AM05 run on zircon-type LuO₄P finished: ΔHf = -3.11 eV atom⁻¹ [measured: formation enthalpy = -1956 kJ/mol (powder, 298.15 K, oxide-melt solution calorimetry)]